- TiCrP4 in No. 58: DFT (PBE) atomic volume 13.9 Å³/atom
- CdZn3STe3 in No. 25: r2SCAN+rVV10 (remark: doubtful) hole effective mass (harmonic mean over directions) 0.482 mₑ
- Mg3Zn4O7 in R3m, +2% biaxial strain in the (11-20) plane, other dimensions held: DFT (PBE) mean nearest-neighbor separation 2.022 Å, minimum distance from Zn to its nearest neighbors 2.026 Å, longest center-to-vertex distance in the Zn coordination polyhedron 2.039 Å
- PtSSe in P-6m2: optB88-vdW density of states N(E) averaged over approximately EF ± 0.2 eV 0.656 states/eV per atom
- chalcopyrite CdSnAs2 in I-42d: PET-OMat-S (machine-learned potential) atomic volume 29.6 Å³/atom
- CdHg3STe3 in No. 25, under uniaxial strain of +1.5% in the [100] direction: Stillinger-Weber (force field) atomic volume 31.5 Å³/atom
- ordered Zn0.875Cd0.125S in No. 156, lattice fixed to that of MgZn7S8: HSE06@PBE computed Eg^dir 3.049 eV
- Cd2SeSO8 in No. 6, +1% (001) biaxial strain: DFT (PBE) cell length a 5.042 Å, unit cell dimension b 6.677 Å, c 4.966 Å, density 4.611 g/cm³, mean nearest-neighbor separation 1.703 Å, minimum distance from O to its nearest neighbors 1.474 Å
- Al2Ga2P3As in Pm, +1.6% uniaxial strain along [100]: HSE06@PBE computed Eg^dir 2.152 eV
- normal spinel MnGa2O4: LDA+U electron band mass 0.27 mₑ
- TaTiRe2 in No. 10: r2SCAN meta-GGA (remark: doubtful: it includes the strain energy of another functional's geometry) formation energy -0.33 eV per atom
- O3-NaCrO2, lattice fixed to that of NaNiO2: DFT (PBEsol) mean nearest-neighbor separation 2.069 Å, average distance from the Cr site to its 6 nearest neighbors 1.990 Å
- In2GaSbAs2 in No. 156: DFT (PBE) density of states N(E) averaged over approximately EF ± 0.2 eV 0.070 states/eV per atom
- CuCoAl2 in No. 123: WC computed bandgap energy 0.00 eV
- LaScAl2O6 in No. 44, under uniaxial strain of +1.5% in the [001] direction: r2SCAN meta-GGA longest center-to-vertex distance in the Al coordination polyhedron 1.959 Å, average strain perpendicular to the loading direction -0.383 %
- WPtSe4 in No. 10: DFT (PBE) density of states N(E) averaged over approximately EF ± 0.2 eV 0.510 states/eV per atom
- ordered Ge1.5Si1.5N4 in No. 166: DFT (PBE) (remark: doubtful: it includes the strain energy of another functional's geometry) formation energy -0.46 eV per atom
- ordered WSe1.25Te0.75 in No. 8, +1.6% (100) biaxial strain: PET-OMAD-S+D3(BJ) (machine-learned potential) strain energy 6.852 meV atom⁻¹, direction-averaged in-plane stress σip (positive for tension) 3.281 GPa
- PtCu2Al3 in No. 42, external pressure of 4.5 GPa: MS2 density of states N(E) averaged over approximately EF ± 0.2 eV 0.337 states/eV per atom
- Ti5Te4 in No. 87, external pressure of 2 GPa: r2SCAN+rVV10 density of states N(E) averaged over approximately EF ± 0.2 eV 0.688 states/eV per atom
- Pb3SnO in No. 221: r2SCAN meta-GGA (remark: doubtful) density of states N(E) averaged over approximately EF ± 0.2 eV 0.196 states/eV per atom
- Pb3Hg2Te5 in No. 12, +2.4% (100) biaxial strain: MACE-MPA-0 (machine-learned potential) atomic volume 33.5 Å³/atom
- Sc2PbSnO6 in No. 146, [1-100]–[11-20] shear strain: +2.25%: DFT (PBEsol) computed bandgap energy 2.25 eV
- pyrochlore Bi2Ti2O7: DFT-LDA electron band mass 0.87 mₑ
- AlAs: PBE+D3(BJ) atomic volume 22.8 Å³/atom; vs lab value: volume = 22.67 Å³/atom (diffraction)
- GaBAsSb in No. 160: PBE+D3(BJ) bulk elastic modulus 79 GPa
- SiO2 in No. 9, external pressure of 4 GPa: RPBE electron band mass 1.02 mₑ; vs lab value: SiO2 (amorphous): electron mass = 0.5 m_e (film, tunnelling effective mass, thermally grown thin oxide, Fowler-Nordheim tunnelling)
- Ta3NbC4 in Cmmm, +3% uniaxial strain along [001]: PET-OMat-S (machine-learned potential) atomic volume 11.4 Å³/atom
- GeBi2STe3 in R3m: DFT-LDA single-crystal elastic constant C44 37.00 GPa, ν_VRH 0.245
- HfWTi2O8 in Pmmm: DFT (PBEsol) maximum spin magnetic moment on a single atom 0.291 μB
- TiMn2 in No. 194, -2.25% (0001) biaxial strain: r2SCAN meta-GGA (remark: doubtful) strain energy 14.75 meV atom⁻¹
- B2 NiSi: DFT (PBEsol) density of states N(E) averaged over approximately EF ± 0.2 eV 0.314 states/eV per atom, mean carrier speed at the Fermi energy 6.836 10⁵ m/s